First-principles data

Sr2CaMoO6 in Fm-3m, #225 by HSE06@PBE -> calculated band gap 3.93 eV [experiment: Sr2CaMoO6 (P21/c): band gap = 2.7 eV (powder, diffuse reflectance)]
W2SSe3, two-dimensional crystal by DFT-PBEsol -> calculated band gap 1.69 eV
WReO6 in P4/mmm, #123, +3% biaxial strain parallel to (110) by WC -> calculated band gap 0.00 eV
BaHfS3 in P3m1, #156 by GW (G0W0 from PBE) -> calculated band gap 2.46 eV
TaNbCN in Pm by LAK -> calculated band gap 0.00 eV
Cd2SnMgO4 in P4mm, #99 by DFT-HSE06 -> calculated band gap 0.98 eV
SiSe2 in I-42d, #122, lattice parameters set to GeSe2 values by PBE0@PBE -> calculated band gap 4.11 eV [experiment: unstrained SiSe2 (phase not stated): band gap = 2.4 eV]
HfZrO4 in P-4m2, #115 by PBE0@PBE -> calculated band gap 7.00 eV
Mg4As2O9 in P-3c1, #165 by DFT-PBE -> calculated band gap 3.08 eV
CdS in P63mc, #186 by DFT-PBE -> calculated band gap 1.15 eV [experiment: CdS (phase not stated): band gap = 2.4 eV (bulk macrocrystals)]
rock salt BaSe in Fm-3m, #225, ε = +3.6% along [111], all other strain components zero by GW (G0W0 from PBE) -> calculated band gap 3.13 eV [experiment: unstrained BaSe (Fm-3m): band gap = 3.7 eV]
Sr3CaNb2O9 in P-3m1, #164 by r²SCAN+rVV10 -> calculated band gap 3.39 eV
Al2SeS in P3m1, #156, +3% biaxial strain parallel to (0001) by r²SCAN+D3(BJ) -> calculated band gap 1.37 eV
AlBNP in P-6m2, -0.8% biaxial strain in the (0001) plane by HSE06@PBE -> calculated band gap 1.22 eV
AgCuCo in I4mm, #107, external pressure of 3 GPa by vdW-DF -> calculated band gap 0.00 eV
ZrTa2C3 in C2/m, #12 by revPBE -> calculated band gap 0.00 eV
LaYAl2O6 in I-42m, #121 by DFT (LDA) -> calculated band gap 3.59 eV
LiVF3 in P63/mmc, #194 by DFT-HSE06 (remark: not the ground state) -> calculated band gap 2.53 eV
NbWS4 in P-3m1, -1.5% biaxial strain in the (0001) plane by GFN1-xTB (tight binding) -> calculated band gap 0.00 eV
2H-SiGe, +2.4% uniaxial strain parallel to [11-20] by PBE0 (remark: doubtful: the step to a band edge, which was taken from another method's bands, may not hold here) -> calculated band gap 1.27 eV [experiment: Si0.5Ge0.5 (alloy, amorphous): optical gap = 1.45 eV (film, hydrogenated a-Si,Ge:H, about 50 at.% Ge, glow discharge, Tauc plot)]
Mo2Pt3Pd in Pmm2, #25, -1% biaxial strain parallel to (001) by DFT-PBEsol -> calculated band gap 0.00 eV
MoSSe in P3m1, #156 by GFN1-xTB (tight binding) (remark: doubtful: it relaxed to a cell whose proportions differ from the given one's by over 8%) -> calculated band gap 0.13 eV [experiment: MoSSe (P3m1): band gap = 1.96 eV (film, 1 layer, 13 K, scanning tunnelling spectroscopy)]
defect chalcopyrite CdGa2Se4 by DFT-PBEsol -> calculated band gap 1.36 eV [experiment: band gap = 2.43 eV (single crystal, photoelectric measurements)]
SbBP2 in R3m, #160 by RPBE -> calculated band gap 0.00 eV
GeF2 in P212121 by HSEsol -> calculated band gap 5.14 eV
Zr2N2S in P63/mmc, #194 by DFT-PBE -> calculated band gap 0.61 eV [experiment: Zr2N2S (P63/mmc): optical gap = 2.9 eV (film, nanostructure, 99 nm, ellipsometry)]
GaAlS3 in Cm, #8 by HSE06@PBE -> calculated band gap 2.28 eV
SrAl2TiO6 in P4/mmm, #123 by DFT-r2SCAN -> calculated band gap 0.55 eV
Al2AsSb in P-4m2, #115, ε = -3% along [100], all other strain components zero by DFT-HSE06 -> calculated band gap 1.20 eV
Ga2AlP2As in P3m1 by GW (G0W0 from LDA) -> calculated band gap 2.03 eV
Hf2SSe3 in P-3m1, +1% biaxial strain in the (0001) plane by PBE+D3(BJ) -> calculated band gap 0.40 eV [experiment: unstrained Hf2SSe3 (alloy, P-3m1): band gap = 1.35 eV (300 K, optical absorption edge)]
TaWTe8 in P422, #89 by PBE+D3(BJ) -> calculated band gap 0.00 eV